{"formula": "monoclinic ZrO2", "sg": "P21/c", "case": "neutral Zr vacancy, 24-atom cell", "xc": "DFT-PBE", "total magnetization of the cell [μ_B]": 0.004, "largest local spin magnetic moment μ_spin [μ_B]": 0.003}
{"formula": "orthorhombic ZnSiN2", "case": "(1 0 0) facet, 10.5-Å-thick slab", "xc": "DFT-PBE", "remark": "doubtful: it includes the strain energy of another functional's geometry", "surface energy σ [J m⁻²]": 2.12}
{"formula": "beta-HGaO2", "case": "Mg at the Ga position (MgGa), on 1 of 8 sublattice sites", "xc": "DFT (LDA)", "remark": "doubtful: it includes the strain energy of another functional's geometry", "substitutional energy [eV]": 0.59}
{"formula": "Pt3SSe5", "sg": "R3, #146", "xc": "r2SCAN+D3(BJ)", "a-axis length [angstrom]": 6.404, "lattice constant c [angstrom]": 15.71}
{"formula": "VF4", "sg": "P21/c, #14", "case": "sheet, 1L", "xc": "DFT (LDA)", "remark": "doubtful: it includes the strain energy of another functional's geometry", "formation enthalpy [eV per atom]": -2.91}
{"formula": "wurtzite AlN", "sg": "P63mc", "case": "(10-10) surface, 10.8 Å film", "expt.": "bulk AlN (2H, P63mc): band gap 6.2 eV (direct)", "xc": "DFT-PBE", "calculated E_g^dir [eV]": 2.702}
{"formula": "CdZnSiO4", "sg": "I212121, #24", "case": "neutral Zn on the Si site (ZnSi), supercell of 28 atoms", "xc": "r2SCAN+rVV10", "total magnetization of the cell [μ_B]": 2, "largest local spin magnetic moment μ_spin [μ_B]": 0.369}
{"formula": "GdB12", "sg": "Fm-3m", "case": "(001) surface, 7.5 Å film", "xc": "DFT-PBEsol", "mean NN distance [angstrom]": 1.750, "slab thickness between the outermost nuclei [angstrom]": 5.992, "smallest interatomic separation [angstrom]": 1.650}
{"formula": "Ni3Sn4", "sg": "C2/m, #12", "case": "(0 0 1) facet, 10.0-Å-thick slab", "xc": "DFT-PBEsol", "surface energy σ [J m⁻²]": 1.08}
{"formula": "InAlPSb", "sg": "P3m1, #156", "case": "(11-20) facet, 4.3-Å-thick slab", "xc": "DFT-PBE", "electron affinity (EA) [eV]": 3.74}
{"formula": "vacancy-ordered double perovskite Rb2SnBr6", "expt.": "a = 10.678 Å (powder X-ray diffraction)", "xc": "DFT-PBE", "a-axis length [angstrom]": 10.99, "D_calc [g/cm³]": 3.845, "mean NN distance [angstrom]": 2.924, "smallest interatomic separation [angstrom]": 2.649}
{"formula": "Hf3As2S3", "sg": "P-62m, #189", "xc": "PET-OMat-S (machine-learned potential)", "remark": "without LO-TO splitting", "maximum zone-center phonon frequency (no LO-TO splitting) [cm⁻¹]": 379}